Calculated properties

Task: estimate the HSE06@PBE result for CaSnO3 (calcium stannate) (#148) (-0.5% [0001] uniaxial strain).
Answer: theoretical minimum direct band gap 4.999 eV

Task: estimate the PBEsol result for Al4SbAs3 (#215) ((001) biaxial strain, ε = +1.5%).
Answer: mean atomic volume 25.0 A^3/atom

Task: estimate the PBEsol result for Ta2NbV3N6 (#174) ((0001) biaxial strain, ε = +3%).
Answer: ΔE vs. the undeformed cell 37.45 meV atom⁻¹ and average in-plane stress (tensile positive) 18.84 GPa

Q: What does LDA give for AlP3N4 (Pmm2)?
A: The lowest optical phonon frequency at Γ (imaginary shown as negative) is -403.3 cm^-1.

Task: estimate the PW91 result for ZnTe (zinc telluride) (#194).
Answer: electronic DOS in a window of about ±0.2 eV centered on the Fermi energy 0.265 states/eV per atom and average Fermi velocity 5.485 10⁵ m/s

Q: What does PBEsol give for Bi2VAsO8 (I-4)?
A: The mean atomic volume is 12.6 A^3/atom.

Task: estimate the SevenNet-0 (machine-learned potential) result for LiZnNbO4 (lithium zinc niobate) (#91) ((100) biaxial strain, ε = +0.5%).
Answer: mean atomic volume 11.6 A^3/atom
Experiment gives unstrained LiZnNbO4 (P4322) a volume of 11.09 Å³/atom (diffraction).

Q: What does BLYP give for Zn2SSe (#156)?
A: The mean atomic volume is 23.5 A^3/atom.